At the MACE-MPA-0 (machine-learned potential) level, Co10 Cu1 Ni1 (space group P3m1) (+1.6% biaxial strain in the (0001) plane) shows a volume of 11.2 Å³ per atom.
At the GFN1-xTB (tight binding) level, WS3 (space group Pm-3m) (at 4 GPa) shows a volume of 24.6 Å³ per atom.
According to LDA, InF3 (space group Pm-3m) has a volume of 17.4 Å³ per atom. In experiments on InF3 (R-3c), the volume is 15.19 Å³/atom (diffraction).
According to PET-MAD-S 1.6 (machine-learned potential), Mo1 N1 W1 (space group I41md) (-2% uniaxial strain along [110]) has a volume of 11.9 Å³ per atom.
According to LDA, Ge1 S1 (space group R3m) has a volume of 18.9 Å³ per atom. Experimentally, Ge1 S1 (Pnma) has a volume of 20.54 Å³/atom (diffraction).
At the PBE level, C1 N1 Ta1 Zr1 (space group R3m) shows a volume of 11.8 Å³ per atom.
At the PBEsol level, Si4 Ti1 W1 (space group F222) (+1.6% biaxial strain in the (001) plane) shows a volume of 13.9 Å³ per atom.
At the MACE-MPA-0 (machine-learned potential) level, Ca2AlTaO6 (space group P4/mmm) shows a volume of 11.9 Å³ per atom.